With r2SCAN meta-GGA, we obtain for YAgSe₂ in #156 a hole conductivity effective mass (directional harmonic mean) of 0.497 mₑ and a highest phonon frequency at q = 0 for the cell used in the calculation of 209.9 1/cm. With DFT (PBEsol), we obtain for BiAlPAs in #115 (lattice fixed to that of TlAlPAs) (remark: without LO-TO splitting) a highest Γ-point phonon frequency of 449 1/cm. Calculations on Mg₄CuGa in #97 with DFT (PBEsol) yield a volume of 19 Å^3/atom. With HSE06 hybrid DFT, we obtain for V₄Mo in #166 (pressure: 8 GPa) a computed bandgap of 0.0 eV. With LDA+SOC, we obtain for NbTiMo₂Si₄ in #6 a DOS near EF (about ±0.2 eV) of 0.582 states/eV per atom. Calculations on Cs3KAu2As2 in Pm with HSE06 hybrid DFT yield a volume of 36 Å^3/atom. With r2SCAN meta-GGA, we obtain for V₄ReCu₃As₄ in #107 (remark: doubtful: the cell and its end members may not have kept one structure) a mixing energy relative to VCuAs and VReAs in the P4/nmm structure of -25.42 meV per atom. Calculations on Zr₃CoNi₂Al₃ in #189 with BEEF-vdW yield a volume of 16 Å^3/atom. With r2SCAN meta-GGA, we obtain for NbCu in #123 (remark: without LO-TO splitting) a highest Γ-point phonon frequency of 237 1/cm. Calculations on Ga₅N₂AsSb₂ in #160 with r2SCAN meta-GGA yield a formation energy of 0.0 eV atom⁻¹. Calculations on BaLuIn₂ in #123 with PET-OMAD-S (machine-learned potential) yield a volume of 30 Å^3/atom. Calculations on TaHf₂W₃ in #123 with HSE06 hybrid DFT (remark: without LO-TO splitting) yield a highest Γ-point phonon frequency of 172 1/cm. Experimentally, ScS (Fm-3m) has a band gap of 0 eV (metallic, no gap). Calculations on rock-salt scandium monosulfide in #225 with HSEsol yield a computed bandgap of 0.0 eV. With r2SCAN meta-GGA, we obtain for NiAu₂Zn in #99 an in-plane ρλ product of 9.244 10⁻¹⁶ Ω m² and a bulk resistivity × MFP, c direction of 9.037 10⁻¹⁶ Ω m². In the lab, unstrained NiSi (Pnma) shows a volume of 12.09 Å³/atom (diffraction). With r2SCAN meta-GGA, we obtain for B31 nickel monosilicide (under uniaxial strain of +1.5% in the [010] direction) a volume of 12 Å^3/atom. In the lab, CaWO4 (I41/a) shows a volume of 13.03 Å³/atom (diffraction). Calculations on CaWO4 in I41/a with HISS yield a volume of 13 Å^3/atom. Calculations on Sc₂MoN₄ in #70 with optB88-vdW yield an electron band mass of 0.39 mₑ. Calculations on C40 VSi2 in P6222 (-2.4% uniaxial strain along [11-20]) with CHGNet 0.3.0 (machine-learned potential) yield a strain energy per atom of 2.032 meV per atom and a stress along the uniaxial loading direction (positive for tension) of -2.513 GPa. With AM05, we obtain for CaMgSe₂ in #160 an electron band mass of 0.95 mₑ. Calculations on MgAl₂Se₄ in #121 (under biaxial strain of +1.5% in the (001) plane) with DFT-LDA yield a strain energy per atom of 2.594 meV per atom and a mean in-plane stress (negative in compression) of 1.180 GPa. Calculations on Ba2Sr2Ag4Sb3As in Cm with HISS yield a computed bandgap of 0.7 eV. Calculations on RbPN₂ in #227 with rVV10 yield an electron band mass of 0.43 mₑ. Experiment gives unstrained Ga2O3 (C2/m) a volume of 10.44 Å³/atom (273 K, diffraction). Calculations on gallium(III) oxide in #160 (under biaxial strain of -1.5% in the (0001) plane) with optB88-vdW yield a volume of 11 Å^3/atom. With r2SCAN meta-GGA, we obtain for SrLaAgCu in F-43m (on the lattice of CaLaAgCu) a ρ(300 K) of 28 micro-ohm cm. With HSE06 hybrid DFT, we obtain for L12 NbRu3 in Pm-3m (-1% uniaxial strain along [001]) a volume of 14 Å^3/atom. In experiments on SnI4 (Pa-3), the volume is 46.07 Å³/atom (diffraction). With rev-vdW-DF2, we obtain for tin(IV) iodide in #215 a volume of 45 Å^3/atom. With r2SCAN meta-GGA, we obtain for Ba₂WAlO₆ in #225 an a of 7.927 Å, a calculated density of 7.754 g cm⁻³, a mean nearest-neighbour distance of 2.138 Å and a mean Ba–neighbor distance (12 nearest neighbors) of 2.803 Å. Experimentally, unstrained TaC (Fm-3m) has a volume of 11.04 Å³/atom (diffraction). Calculations on B1 tantalum carbide (under uniaxial strain of +3% in the [110] direction) with HSE06 hybrid DFT yield a volume of 11 Å^3/atom. With r2SCAN+rVV10, we obtain for Fe6TlGe in P4/mmm a DOS near EF (about ±0.2 eV) of 0.485 states/eV per atom, a spin polarization near the Fermi level of -12.97 % and a maximum site-projected spin moment of 2.774 Bohr magnetons. Calculations on MgHfF₆ in #12 with SevenNet-0 (machine-learned potential) (remark: doubtful) yield a formation energy of -3.7 eV atom⁻¹. Calculations on Ni₂Al in #36 (pressure: 5 GPa) with r2SCAN+rVV10 yield a volume of 11 Å^3/atom. Calculations on Pt2Ag3Au3 in Fmmm with EAM (force field) yield a bulk modulus B0 of 161 GPa.